Simulation summary

With vdW-DF2, we obtain for MoPt2-type Pt2V [Immm] a V spin magnetic moment m_s of 0.00 μ_B. In experiments on VOCl (Pmmn), the ordered moment is 1.3 μB (for V, roughly, at 2 K, by neutron diffraction, on a powder). Calculations on vanadium(III) oxychloride (VOCl) [Pmmn] with DFT (LDA) yield a V spin magnetic moment m_s of 0.00 μ_B. When V2O3 (R-3c) is measured, the ordered moment is 1.2 μB (for V). Calculations on corundum-type V2O3 [R-3c] with DFT (LDA) yield a V spin magnetic moment m_s of 0.00 μ_B.